DFT results

Compound & Symmetry & Functional & Result & measured \\
\hline
distorted-rutile NbO2 & I41/a & r2SCAN, quasi-harmonic to first order & mean linear thermal expansion coefficient at room temperature from r2SCAN 2.3 ppm/K; mean linear CTE (300–1000 K, r2SCAN) 3.3 ppm/K; Grüneisen γ (300 K, r²SCAN) 0.59; thermal pressure coefficient αK_T at room temperature calculated with r²SCAN 1.58 MPa/K & Grüneisen parameter 1.226 (tetragonal, 296 K, thermodynamic, from measured expansion, bulk modulus and heat capacity) \\
Hf2Rh5PtB & I4mm & r2SCAN, quasi-harmonic to first order & mean linear thermal expansion coefficient at room temperature from r2SCAN 7.6 ppm/K; mean linear CTE (300–1000 K, r2SCAN) 8.2 ppm/K; Grüneisen γ (300 K, r²SCAN) 2.08; thermal pressure coefficient αK_T at room temperature calculated with r²SCAN 5.50 MPa/K & - \\
ScAsO4 & Cmmm & r2SCAN, quasi-harmonic to first order & mean linear thermal expansion coefficient at room temperature from r2SCAN 6.1 ppm/K; mean linear CTE (300–1000 K, r2SCAN) 7.7 ppm/K; Grüneisen γ (300 K, r²SCAN) 1.25; thermal pressure coefficient αK_T at room temperature calculated with r²SCAN 3.50 MPa/K & - \\
MgHf(BO3)2 & R-3 & r2SCAN, quasi-harmonic to first order & mean linear thermal expansion coefficient at room temperature from r2SCAN 6.6 ppm/K; mean linear CTE (300–1000 K, r2SCAN) 8.1 ppm/K; Grüneisen γ (300 K, r²SCAN) 1.06; thermal pressure coefficient αK_T at room temperature calculated with r²SCAN 2.79 MPa/K; r2SCAN lattice thermal expansion coefficient (1/a)(da/dT) at room temperature 3.1 ppm/K; coefficient of thermal expansion αb in the b direction at room temperature calculated with r2SCAN 3.1 ppm/K & - \\
lonsdaleite Si & - & r2SCAN, quasi-harmonic to first order & mean linear thermal expansion coefficient at room temperature from r2SCAN 2.8 ppm/K; mean linear CTE (300–1000 K, r2SCAN) 3.8 ppm/K; Grüneisen γ (300 K, r²SCAN) 0.48; thermal pressure coefficient αK_T at room temperature calculated with r²SCAN 0.79 MPa/K & Si (Fd-3m): Grüneisen parameter 0.44 (single crystal, 300 K); Si (diamond cubic, Fd-3m): linear thermal expansion coefficient 2.6 10⁻⁶/K (300 K) \\
ZrW2N4 & Cc & r2SCAN, quasi-harmonic to first order & mean linear thermal expansion coefficient at room temperature from r2SCAN 3.6 ppm/K; mean linear CTE (300–1000 K, r2SCAN) 4.7 ppm/K; Grüneisen γ (300 K, r²SCAN) 1.17; thermal pressure coefficient αK_T at room temperature calculated with r²SCAN 2.93 MPa/K & - \\
CuBe3AlO5 & R3m & r2SCAN, quasi-harmonic to first order & mean linear thermal expansion coefficient at room temperature from r2SCAN 5.2 ppm/K; mean linear CTE (300–1000 K, r2SCAN) 7.9 ppm/K; Grüneisen γ (300 K, r²SCAN) 1.02; thermal pressure coefficient αK_T at room temperature calculated with r²SCAN 3.15 MPa/K & - \\
normal spinel MgAl2O4 & - & r2SCAN, quasi-harmonic to first order & mean linear thermal expansion coefficient at room temperature from r2SCAN 5.7 ppm/K; mean linear CTE (300–1000 K, r2SCAN) 7.8 ppm/K; Grüneisen γ (300 K, r²SCAN) 1.15; thermal pressure coefficient αK_T at room temperature calculated with r²SCAN 3.32 MPa/K & linear thermal expansion coefficient 7.6 10⁻⁶/K (spinel), Grüneisen parameter 1.17 (300 K, resonant-sphere elastic moduli with measured thermal expansion) \\
BeZn2GeP2Se2 & P-4m2 & r2SCAN, quasi-harmonic to first order & mean linear thermal expansion coefficient at room temperature from r2SCAN 7.2 ppm/K; mean linear CTE (300–1000 K, r2SCAN) 8.2 ppm/K; Grüneisen γ (300 K, r²SCAN) 0.91; thermal pressure coefficient αK_T at room temperature calculated with r²SCAN 1.66 MPa/K & - \\
Cu2MgHfO4 & P2/m & r2SCAN, quasi-harmonic to first order & mean linear thermal expansion coefficient at room temperature from r2SCAN 3.8 ppm/K; mean linear CTE (300–1000 K, r2SCAN) 5.3 ppm/K; Grüneisen γ (300 K, r²SCAN) 0.56; thermal pressure coefficient αK_T at room temperature calculated with r²SCAN 1.46 MPa/K & - \\
MgP2N4 & R-3 & r2SCAN, quasi-harmonic to first order & mean linear thermal expansion coefficient at room temperature from r2SCAN 1.9 ppm/K; mean linear CTE (300–1000 K, r2SCAN) 3.5 ppm/K; Grüneisen γ (300 K, r²SCAN) 0.51; thermal pressure coefficient αK_T at room temperature calculated with r²SCAN 1.10 MPa/K & - \\
CaWN2 & P63/mmc & r2SCAN, quasi-harmonic to first order & mean linear thermal expansion coefficient at room temperature from r2SCAN 5.1 ppm/K; mean linear CTE (300–1000 K, r2SCAN) 6.4 ppm/K; Grüneisen γ (300 K, r²SCAN) 1.42; thermal pressure coefficient αK_T at room temperature calculated with r²SCAN 3.75 MPa/K & - \\
Sr4Re6O19 & P-3m1 & r2SCAN, quasi-harmonic to first order & mean linear thermal expansion coefficient at room temperature from r2SCAN 4.2 ppm/K; mean linear CTE (300–1000 K, r2SCAN) 5.3 ppm/K; Grüneisen γ (300 K, r²SCAN) 0.83; thermal pressure coefficient αK_T at room temperature calculated with r²SCAN 1.89 MPa/K & - \\
Heusler MgNi2Sb & - & r2SCAN, quasi-harmonic to first order & mean linear thermal expansion coefficient at room temperature from r2SCAN 22.9 ppm/K; Grüneisen γ (300 K, r²SCAN) 3.07; thermal pressure coefficient αK_T at room temperature calculated with r²SCAN 8.47 MPa/K & - \\
ZrGeO4 & I41/a & r2SCAN, quasi-harmonic to first order & mean linear thermal expansion coefficient at room temperature from r2SCAN 4.8 ppm/K; mean linear CTE (300–1000 K, r2SCAN) 6.2 ppm/K; Grüneisen γ (300 K, r²SCAN) 1.13; thermal pressure coefficient αK_T at room temperature calculated with r²SCAN 3.18 MPa/K & - \\
Co4Zn9 & I-43m & r2SCAN, quasi-harmonic to first order & mean linear thermal expansion coefficient at room temperature from r2SCAN 15.8 ppm/K; mean linear CTE (300–1000 K, r2SCAN) 16.4 ppm/K; Grüneisen γ (300 K, r²SCAN) 1.78; thermal pressure coefficient αK_T at room temperature calculated with r²SCAN 5.40 MPa/K & - \\